Computed values

Formula  Space group  System  Functional  Remark  Theoretical band gap [eV]  measured
InGaZnO4  R3m  -  DFT-PBE  -  1.1  InGaZnO4 (R-3m): band gap = 3.27 eV (powder, optical gap)
CaZnO2  I4_1/amd  -  GW (G0W0 from PBEsol)  -  4.1  -
HfNb2CN2  Imm2  uniaxial [010] strain of +2.4%, laterally clamped  DFT-PBEsol  -  0.0  -
Bi2Te2ClI  P3m1  -  DFT (LDA)  -  0.9  -
ScGe2SbTe5  P3m1  (0001) in-plane biaxial strain of +3%  DFT-HSE06  -  0.5  -
Ga3PAsSb  Imm2  -  DFT-PBEsol  -  0.3  -
HfSiC2  P3m1  -  PBE0@PBE  -  2.2  -
Ta3SiC4  P-43m  +2.25% [001]/[110] shear strain  DFT-PBE  -  0.0  -
Zn3SeTe2  P3m1  -  HSE06@PBE  -  1.3  -
Ti7IrSi8  Pm  (001) in-plane biaxial strain of -1%  DFT-PBEsol  -  0.0  -
SnCdGe2N4  Cm  fixed SnZnGe2N4 cell  HSE06@PBE  -  0.9  -
TaNbTiN3  P-6m2  -1% uniaxial strain along [11-20]  DFT-PBEsol  -  0.0  -
SiO2 (silicon dioxide)  Ima2  (001) in-plane biaxial strain of +2%  HSEsol  -  7.3  unstrained SiO2 (amorphous, fused silica): band gap = 9.0 eV (298 K)
anti-CdCl2-type cesium monoxide  -  (0001) in-plane biaxial strain of +2.4%  HSE06@PBE  -  2.3  unstrained Cs2O (R-3m): band gap = 2.0 eV (approximate)
CsPbCl3 (cesium lead trichloride)  Amm2  -  optB86b-vdW  -  2.4  -
KNa2Cl3  Immm  -  HSEsol  -  6.3  -
Ba2LaAsO6  Fm-3m  -  WC  -  3.3  -
ordered Cd0.5Zn0.5O  Cm  (001) in-plane biaxial strain of -1.5%  DFT-PBE  doubtful: the gap is so narrow that the bands may be crossed or inverted  0.0  -
Na2TaNbO6  R3  -  GW (G0W0 from PBE)  -  4.1  -
InGaAlP3  Imm2  -  HSE06@PBE  -  2.3  -
Li3Bi (lithium bismuthide)  P6_3/mmc  uniaxial [0001] strain of -2.4%, laterally clamped  GLLB-SC  -  1.2  unstrained Li3Bi (Fm-3m): band gap = 0.7 eV (thermal gap)
Sc5GaN6  P4/mmm  -  DFT-r2SCAN  -  0.5  -
GaAl3N4  P-43m  -1% biaxial strain in the (001) plane  HSE06@PBE  -  4.6  GaAl3N4 (alloy, P63mc): band gap = 5.2 eV (film, doped, 295 K, photoluminescence)
MnSeO4 (manganese selenate)  Cmcm  treated as non-magnetic  MS2  -  0.0  -